compound, space group, system, experiment, theory, result
C10H5ClO3, "P-1, #2", -, -, r²SCAN+D3(BJ)-ATM, "computed direct gap E_g,dir 2.657 eV"
C18H12P4, P-1, at 1 GPa, -, rVV10, "computed direct gap E_g,dir 0.577 eV"
CdMgZn3O5, P1, "+2.4% uniaxial strain along [010], other dimensions held", -, DFT-HSE06, "computed direct gap E_g,dir 2.375 eV; strain energy 4.366 meV per atom; uniaxial stress (tension positive) 4.763 GPa"
MgHgS2, P21/m, -, -, DFT-HSE06, "computed direct gap E_g,dir 2.224 eV; hole effective mass (harmonic mean over directions) 0.498 m₀"
Zn4SiGe3O12, "Cm, #8", "biaxial ε_∥ = +2%, (010) plane", -, DFT-PBEsol, "computed direct gap E_g,dir 2.589 eV"
C5H5Cl3Zr, P21/m, at 1.5 GPa, -, r²SCANh, "computed direct gap E_g,dir 4.483 eV"
CsAgS3, "C2/c, #15", "biaxial ε_∥ = -1%, (001) plane", -, evGW0@r²SCAN, "computed direct gap E_g,dir 3.452 eV"
Cu2Ga4S6IBr, "P1, #1", -, -, MN15, "computed direct gap E_g,dir 4.120 eV"
Cs4Au2AsP, "Amm2, #38", "uniaxially strained by -2.4% along [100], zero transverse strain", -, M06, "computed direct gap E_g,dir 2.134 eV"
zinc-blende ZnTe, -, +3.38% shear deformation between [110] and [001], "unstrained ZnTe (cubic, F-43m): band gap 2.28 eV (300 K, direct)", DD-PBE0, "computed direct gap E_g,dir 1.710 eV"
rock-salt KBr, Fm-3m, +1.5% uniaxial strain along [111], "unstrained KBr (rock salt, Fm-3m): band gap 7.4 eV (mostly low-temperature values)", GW (G0W0@r²SCAN), "computed direct gap E_g,dir 7.335 eV"
In2O3, "C2/m, #12", "biaxial ε_∥ = +1.5%, (001) plane", unstrained In2O3 (Ia-3): band gap 2.7 eV, DFT-PBEsol, "computed direct gap E_g,dir 0.634 eV"
InGaS3, "Cmc21, #36", "biaxial ε_∥ = -1.2%, (010) plane", unstrained InGaS3 (P61): band gap 2.73 eV (imaging spectroscopic ellipsometry), HSE06+D3(BJ), "computed direct gap E_g,dir 3.147 eV"
AlZn2SbO6, "R3, #146", in the ScZn2SbO6 lattice, -, DFT-HSE06, "computed direct gap E_g,dir 3.078 eV"
C4H12F4O2Se2Sn2, "P-1, #2", -1.2% strain applied along the [100] axis, -, ωB97X, "computed direct gap E_g,dir 9.642 eV"
2H-CuAlO2, "P63/mmc, #194", -, -, r²SCAN+D3(BJ), "computed direct gap E_g,dir 2.848 eV"